## scandium niobate in Cmmm
PBEsol results
maximum distance from O to its first-shell neighbors: 2.139 Å

## C2H6Cd in P21/c
rVV10 results
average electron effective mass: 0.89 m_0

## ordered PbS0.4Se0.4Te0.2 in C2/m
PBEsol results
D_calc: 8.160 g/cm³
nearest-neighbor distance averaged over all atoms: 2.986 Å
lattice parameter a: 14.27 Å
b lattice parameter: 4.311 Å
cell length c: 10.53 Å
angle between the a and c axes of the conventional cell: 119.5 deg

## Sc4GeAsTe2 in P2/m
vdW-DF-cx results
electronic density of states near the Fermi level (within about 0.2 eV): 0.334 states/eV per atom

## Zr2PdCu in P4/mmm
r2SCAN results
volume: 17.9 A^3/atom

## BeCd3Se2Te2 in Pmm2
AM05 results
average electron effective mass: 0.09 m_0

## Pb7SSe5Te in R3m, -1.5% uniaxial strain along [0001]
r2SCAN results
calculated electronic band gap: 0.58 eV

## Ba2IrO4 in I4/mmm, +2% biaxial strain in the (001) plane
rSCAN results
electronic density of states near the Fermi level (within about 0.2 eV): 0.576 states/eV per atom

## A15 Ti3Au
HSE06 results
remark: doubtful: it includes the strain energy of another functional's geometry
ΔHf: -0.34 eV atom⁻¹

## C2H6Cl5TaSe in Cmc21
rVV10 results
ΔHf: -0.74 eV atom⁻¹

## NdNiAl2 in Cmcm, -2% [001] uniaxial strain
r2SCAN results
electronic density of states near the Fermi level (within about 0.2 eV): 0.621 states/eV per atom
spin polarisation of the electronic states near the Fermi level: 0.81 %
maximum local spin moment: 2.894 Bohr magnetons

## BiInSe3 in R3m
HSE06+D3 results
calculated electronic band gap: 1.32 eV
experiment: BiInSe3 (alloy, R-3m): band gap = 0.85 eV (film, optical)

## Ir3Si4 in C2/m
PBEsol results
ΔHf: -0.52 eV atom⁻¹

## PdTeO3 in P21/m, (001) biaxial strain, ε = -1%
N12 results
strong-absorption onset (α = 10 μm⁻¹): 1.689 eV
reflectance (589 nm): 25.86 %
refractive index at 589 nm: 2.825
Im(ñ) at 589 nm: 0.782
refractive index at 193 nm: 1.812
Im(ñ) at 193 nm: 1.472

## La5Ag4Sn in P4/mmm, +1.12% shear strain between [110] and [001]
HSE06 results
electronic density of states near the Fermi level (within about 0.2 eV): 0.753 states/eV per atom

## ordered CoNiGe0.5Si0.5 in P4mm
HSE06 results
net magnetic moment μ: 0.56 μB/atom